Calculated properties

crystal	space group	system	theory	remark	result	experimental value
WMo3Se4Te4	Imm2	-	PBE0@PBE	-	computed largest spacing between adjacent energy levels near the Fermi level 1.768 eV; computed energy of the lowest unoccupied state relative to the highest occupied state 1.768 eV	-
triclinic ordered RbBSe2.25S0.75	P1, triclinic	-	PET-MAD-S 1.6+D3(BJ) (machine-learned potential)	-	isotropic aggregate V_S 1.530 km s⁻¹; elastic Debye temperature θ_D 173.7 K	-
rhombohedral Hf5SiN8	R-3m, rhombohedral	-	SevenNet-l3i5 (machine-learned potential)	-	bulk elastic modulus 204 GPa	-
monoclinic ordered GeS0.5Se0.25Te0.25	Pm, monoclinic	-	r²SCAN+rVV10	-	cell volume per atom 23.7 A^3/atom	-
SrPSe3	-	nanosheet	MS2	-	ionisation energy 6.10 eV	-
CrVO3	R3c	-	r2SCAN	not the ground state	E_form -2.53 eV/atom	-
BN	P-6m2	-	r2SCAN	-	electron band mass 0.79 mₑ	-
SnSi3O8	Immm	-	HSE06@PBE	-	computed largest spacing between adjacent energy levels near the Fermi level 5.752 eV; computed energy of the lowest unoccupied state relative to the highest occupied state 5.752 eV	-
Ga-I	-	-	PBE+D3(BJ)	-	DOS within ~0.2 eV of E_F 0.215 states/eV per atom	-
CdI2-type ZrTe2	-	Cl substitutional on Te (ClTe), 1 in every 18 substituted	LDA	doubtful: it includes the strain energy of another functional's geometry	ΔE_sub -1.36 eV	-
rhombohedral RbAsF6	R-3, rhombohedral	(11-20) slab, thickness t = 3.8 Å	PBEsol	-	ionisation energy 9.20 eV	-
rhombohedral Sb2S3	R-3m, rhombohedral	nanosheet, layer count 1	LDA (VWN)	-	electron band mass 0.15 mₑ	-
cubic Ti4Fe3Co	Im-3m, cubic	-	EAM (force field)	-	bulk elastic modulus 139 GPa	-
C15 ZrMo2	Fd-3m	-	LDA	-	DOS within ~0.4 eV of E_F 0.635 states/eV per atom	-
zinc-blende AlSb	-	In substitutional on Al (InAl), 1 in every 16 substituted	PBEsol	-	ΔE_sub 0.11 eV	-
monoclinic HfO2	P2_1/c, monoclinic	-	HSEsol	-	computed largest spacing between adjacent energy levels near the Fermi level 5.425 eV; computed energy of the lowest unoccupied state relative to the highest occupied state 5.425 eV	band gap 5.8 eV (monoclinic)
MgAl2H8	P-3m1	sheet, 3 layers	LDA	-	ionisation energy 7.70 eV	-
orthorhombic Ni3AgZn4	Cmmm, orthorhombic	-	PBEsol	-	cell volume per atom 12.4 A^3/atom	-
TiSiO4	Pmn21	(100) surface, 4.2 Å film	PBEsol	-	conduction band minimum below the vacuum level 6.04 eV	-
monoclinic Mg6CoNi2	P2, monoclinic	-	PBEsol	-	E_form -0.06 eV/atom	-
tetragonal Hf2N2O	I4/mmm, tetragonal	-	TPSS	-	computed band gap E_g 2.00 eV	-
BCT-ZnO	-	neutral interstitial Cu atom (Cu_{i}), 32-atom supercell, referenced to the pure elements	MACE-MPA-0 (machine-learned potential)	-	defect formation enthalpy ΔH_f 2.32 eV	-
MgGeO3	C2/m	(100) surface, 18.5 Å film	PBE	-	computed smallest valence-to-conduction band gap at the same k-point 2.938 eV	bulk MgGeO3 (Pbca): optical gap 5.68 eV (polycrystal, 295 K, diffuse reflectance)
orthorhombic Sc2Pt3Si2	Pbam, orthorhombic	(010) slab, thickness t = 13.0 Å	PBEsol	-	mean nearest-neighbour distance 2.526 Å; film thickness measured between the outermost atomic centers 11.48 Å; closest atom–atom distance 2.374 Å	-
L12 Fe3Pt	Pm-3m	(111) surface, 4.2 Å film	PBE	-	DOS within ~0.2 eV of E_F 1.230 states/eV per atom; spin polarisation of the electronic states near the Fermi level -62.60 %; maximum local spin moment 2.827 μB	-
tetragonal InLiO	P4/mmm, tetragonal	N substitutional on O (NO), 1 in every 8 substituted	r2SCAN	-	ΔE_sub 4.51 eV	-
monoclinic CdHgZnTe3	Cm, monoclinic	(010) slab, thickness t = 6.9 Å	HSE06@PBE	-	conduction band minimum below the vacuum level 3.71 eV	-
monoclinic ordered Ge0.5Si0.5P	Cm, monoclinic	-	PBE+D3(BJ)	-	bulk elastic modulus 40 GPa	-
monoclinic HfZr4CN4	C2/m, monoclinic	neutral missing Zr atom (VZr) (next to 6 N), 30-atom supercell, referenced to the pure elements	PBE	doubtful: it includes the strain energy of another functional's geometry	defect formation enthalpy ΔH_f 2.80 eV	-
Rh2O3(II)-type Al2O3	-	(010) slab, thickness t = 9.6 Å	PBE+D3(BJ)	-	computed smallest valence-to-conduction band gap at the same k-point 2.588 eV	bulk Al2O3 (α, R-3c): band gap 8.7 eV (single crystal)
In6Te3Se2S	Cm	sheet, 1 layer	r2SCAN	doubtful: it includes the strain energy of another functional's geometry	E_form -0.54 eV/atom	-
NbSiAs	-	(100) film, about 10 Å thick	PBE	-	vacuum work function 4.44 eV	-